First-principles data

formula	space group	functional	remark	result	expt.
α-cristobalite SiO2	P41212	DFT-PBE	doubtful	isotropic Poisson ratio (VRH) -0.223	Poisson's ratio = -0.16 (α-cristobalite, average over directions)
Cs$_2$TaCl$_6$	Fm$\bar{3}$m	DFT-r2SCAN	-	isotropic Poisson ratio (VRH) 0.281; polycrystalline longitudinal sound velocity 2.317 km s⁻¹; transverse acoustic velocity v$_T$ in polycrystalline form 1.278 km s⁻¹; θ$_D$ from the mean sound velocity 135.1 K	-
RuCoGa$_2$	Fm$\bar{3}$m	DFT (LDA)	-	isotropic Poisson ratio (VRH) 0.309; polycrystalline longitudinal sound velocity 5.849 km s⁻¹; transverse acoustic velocity v$_T$ in polycrystalline form 3.075 km s⁻¹; θ$_D$ from the mean sound velocity 443.9 K	-
SnPb3Te4	Pm-3m	DFT-r2SCAN	-	isotropic Poisson ratio (VRH) 0.241; polycrystalline longitudinal sound velocity 3.229 km s⁻¹; transverse acoustic velocity v$_T$ in polycrystalline form 1.886 km s⁻¹; θ$_D$ from the mean sound velocity 191.7 K	-
L12 Ni3Ge	Pm-3m	DFT-PBEsol	-	isotropic Poisson ratio (VRH) 0.305; polycrystalline longitudinal sound velocity 6.127 km s⁻¹; transverse acoustic velocity v$_T$ in polycrystalline form 3.245 km s⁻¹; θ$_D$ from the mean sound velocity 485.8 K	-
cubic perovskite caesium calcium chloride	-	DFT (LDA)	-	isotropic Poisson ratio (VRH) 0.282; polycrystalline longitudinal sound velocity 4.181 km s⁻¹; transverse acoustic velocity v$_T$ in polycrystalline form 2.305 km s⁻¹; θ$_D$ from the mean sound velocity 249.1 K	-
ZnCNi3	Pm-3m	DFT (LDA)	-	isotropic Poisson ratio (VRH) 0.369; polycrystalline longitudinal sound velocity 6.353 km s⁻¹; transverse acoustic velocity v$_T$ in polycrystalline form 2.893 km s⁻¹; θ$_D$ from the mean sound velocity 450.3 K	-
Cs2ReCl6	Fm-3m	DFT (LDA)	-	isotropic Poisson ratio (VRH) 0.278; polycrystalline longitudinal sound velocity 2.836 km s⁻¹; transverse acoustic velocity v$_T$ in polycrystalline form 1.571 km s⁻¹; θ$_D$ from the mean sound velocity 175.2 K	-
cubic tungsten monocarbide	-	DFT-PBEsol	-	isotropic Poisson ratio (VRH) 0.302; polycrystalline longitudinal sound velocity 6.310 km s⁻¹; transverse acoustic velocity v$_T$ in polycrystalline form 3.361 km s⁻¹; θ$_D$ from the mean sound velocity 514.2 K	WC (P-6m2): longitudinal speed of sound = 7.18 km/s (ceramic, 98.5% dense, sound velocity measurement), transverse speed of sound = 3980 m/s; WC (hexagonal, P-6m2): Poisson's ratio = 0.22, Debye temperature = 493 K (calorimetric, computed per mole of metal atoms, not per mole of all atoms, low-temperature specific heat)
Ge3C	P-4m2	DFT-PBEsol	doubtful: two programs disagree under PBEsol	isotropic Poisson ratio (VRH) 0.234	-
Ni	Fm-3m	DFT-PBE	doubtful	isotropic Poisson ratio (VRH) 0.295; polycrystalline longitudinal sound velocity 5.996 km s⁻¹	Poisson's ratio = 0.31 (fcc, 298 K), longitudinal speed of sound = 5.814 km/s (293 K, unmagnetized, hard)
Sc$_3$SnN	Pm$\bar{3}$m	DFT-PBEsol	-	isotropic Poisson ratio (VRH) 0.213; polycrystalline longitudinal sound velocity 6.646 km s⁻¹; transverse acoustic velocity v$_T$ in polycrystalline form 4.012 km s⁻¹; θ$_D$ from the mean sound velocity 512.1 K	-